rock-salt MgS (Fm-3m) by DFT (PBE) → conduction-band effective mass 0.35 m_0
FeCo2NiB4 (iron cobalt nickel boride) (#6), ε_biax = +2% in the (010) plane by PET-OMat-S (machine-learned potential) → energy relative to the unstrained structure 6.102 meV/atom, ⟨σ∥⟩ (tension positive) 6.361 GPa
Na2MgSe2 (sodium magnesium selenide) (#72), -1.2% strain applied along the [001] axis by DFT (PBEsol) (remark: without LO-TO splitting) → top zone-centre optical mode 362 cm^-1
spinel Cr2ZnSe4, -0.8% strain applied along the [111] axis by DFT (PBE) → atomic volume 21.1 Å^3/atom
KZnP (P63/mmc), -1% biaxial strain in the (0001) plane by r2SCAN meta-GGA → minimum optical phonon frequency ω_min at the Γ point (imaginary modes negative) 59.66 cm^-1
WC-type NbN (P-6m2), +1.5% biaxial strain in the (0001) plane by SevenNet-0 (machine-learned potential) → energy relative to the unstrained structure 8.693 meV/atom, ⟨σ∥⟩ (tension positive) 8.181 GPa
ScAlN2 (P3m1) by SevenNet-l3i5 (machine-learned potential) → c44 55.47 GPa, Voigt-Reuss-Hill Poisson ratio ν_VRH 0.325, speed of sound (longitudinal, polycrystalline) 8.438 km/s, vt (polycrystal) 4.296 km/s, elastic-constant Debye temperature TD 616.3 K
ZrTi3O8 (Cmmm), -2.4% biaxial strain in the (010) plane by DFT (PBE) → orientationally averaged effective hole mass (harmonic average) 3.027 m_0, energy relative to the unstrained structure 25.70 meV/atom, ⟨σ∥⟩ (tension positive) -15.61 GPa
V-Ni compound VNi2 (#139) by DFT-LDA → density of states within about 0.2 eV of the Fermi energy 0.800 states/eV per atom, mean Fermi velocity ⟨vF⟩ 2.267 10⁵ m/s
GaInNAs (#160), +1.12% shear, axes [0001] and [1-100] by DFT (PBEsol) → density of states within about 0.2 eV of the Fermi energy 0.328 states/eV per atom, energy relative to the unstrained structure 0.127 meV/atom, shear stress 0.196 GPa
RuFe3C4 (ruthenium iron carbide) (#146) by AM05 (remark: doubtful: the gap is so narrow that the bands may be inverted) → conduction-band effective mass 1.30 m_0
BeZn2O3 (beryllium zinc oxide) (#44) by DFT (PBE) → lattice constant a 3.030 Å, lattice parameter b 9.225 Å, c-axis lattice parameter 4.431 Å, density 5.036 g/cc, ⟨dNN⟩ 1.778 Å
Zr3CN2 (#71), -2% strain applied along the [001] axis by DFT (PBEsol) → density of states within about 0.2 eV of the Fermi energy 0.280 states/eV per atom, energy relative to the unstrained structure 6.697 meV/atom, axial stress under uniaxial loading (tensile positive) -8.654 GPa
Re-Mn-Pt compound ReMn5Pt2 (#123), ε_biax = +3% in the (001) plane by DFT (PBE) → magnetization M 0.69 Bohr magnetons per atom
L12 PtFe3 by WC → magnetization M 2.10 Bohr magnetons per atom [experimental value: saturation moment per atom = 2.15 μB]
HfZr3S8 (hafnium zirconium sulfide) (#38) by SevenNet-l3i5 (machine-learned potential) (remark: without LO-TO splitting) → top zone-centre optical mode 359 cm^-1
TiWO5 (titanium tungsten oxide) (#31), +4.5% shear, axes [010] and [001] by MACE-MPA-0 (machine-learned potential) → energy relative to the unstrained structure 4.762 meV/atom, shear stress 2.472 GPa
BaSr2Ti3O9 (barium strontium titanium oxide) (#164) by DFT (PBEsol) → calculated bandgap 1.83 eV
anti-CdI2-type Ti2O, ε_biax = -3% in the (0001) plane by DFT (PBE) → minimum optical phonon frequency ω_min at the Γ point (imaginary modes negative) 164.8 cm^-1
ReMoO6 (rhenium molybdenum oxide) (#123) by MACE-MPA-0 (machine-learned potential) → atomic volume 14.0 Å^3/atom
Ca3Zr3Sn2C2 (P-4m2), +1% biaxial strain in the (100) plane, other dimensions held by DFT (PBE) → calculated bandgap 0.00 eV
ScAl3O6 (scandium aluminum oxide) (#146), +3.6% strain along the [0001] axis, no transverse cell relaxation by DFT (PBEsol) → minimum optical phonon frequency ω_min at the Γ point (imaginary modes negative) 226.7 cm^-1
GaAlP2 (gallium aluminum phosphide) (#160) by DFT (PBEsol) → density 3.247 g/cc, ⟨dNN⟩ 2.360 Å, lattice constant a 3.857 Å, c-axis lattice parameter 37.78 Å, mean distance d_avg of the 4 nearest atoms from the P site 2.362 Å
cubic HfO2 (#225) by DFT (PBEsol) → calculated lowest direct bandgap 3.688 eV [experimental value: HfO2 (monoclinic, P21/c): smallest direct gap = 5.61 eV (powder, 300 K, diffuse reflectance)]